PBEsol predicts that ordered K₀.₇₅Rb₀.₂₅Cl (space group Cmmm) has a static dielectric constant of 5.4.
PET-OMAD-S (machine-learned potential) predicts that Ta₂Ag (space group I4/mmm) (remark: without LO-TO splitting) has a highest zone-center phonon of 159 cm⁻¹.
HSE12 gives LiCdPTe₄ (space group I-4) a volume of 34.2 Å³ per atom.
r2SCAN predicts that CaMg₃La₂ (space group P4/mmm) has a volume of 31.6 Å³ per atom.
LDA gives CsNaO (space group P4/nmm) (remark: doubtful: it relaxed to a cell whose proportions differ from the given one's by over 8%) a hole mass (harmonic mean over directions) of 1.307 m_e, a shear modulus (Hill average) of 15.94 GPa, a Young's modulus (Hill average) of 41.04 GPa, an elastic constant C11 of 85.18 GPa and an elastic constant C12 of 11.37 GPa.
r2SCAN gives B2 ruthenium aluminide a lattice constant a of 2.982 Å, a density of 8.016 g/cm³ and a mean distance to the nearest neighbour of 2.583 Å. As measured, it has a = 2.992 Å (quoted from Fleischer et al.) and a density of 7.95 g/cm³ (B2).
r²SCAN+D3(BJ)-ATM gives Mg2TeO5 (space group Cmcm) a lowest optical phonon at the zone centre (negative if imaginary) of 96.26 cm⁻¹, a mean electronic relative permittivity of 3.134 and a long-wavelength refractive index (mean over directions) of 1.770.
PBEsol gives Sr₂Fe₂OS₂Cl₂ (space group I4/mmm) (+1% uniaxial strain along [001]) a magnetic moment of 0.88 μB per atom.
PET-OMAD-S (machine-learned potential) predicts that CaAg2Se4 (space group I41/a) has a formation energy of -0.49 eV per atom.
r2SCAN gives Cs2KRbAu2P2 (space group Pm) a lattice constant a of 6.310 Å, a lattice constant b of 6.501 Å, a lattice constant c of 6.734 Å, a density of 5.389 g/cm³, a mean distance to the nearest neighbour of 2.962 Å and a β of the conventional cell of 109.3 °.
PBEsol gives Ba₂SrIn₄O₉ (space group R32) (remark: doubtful: the cell and its end members may not have kept one structure) an energy of mixing from Ba3In4O9 and Sr3In4O9 in the R32 structure of 12.78 meV/atom.
r²SCAN+D3(BJ) gives rutile SnO2 (space group P42/mnm) a calculated band gap of 1.84 eV. As measured, it has a band gap of 3.5 eV (rutile).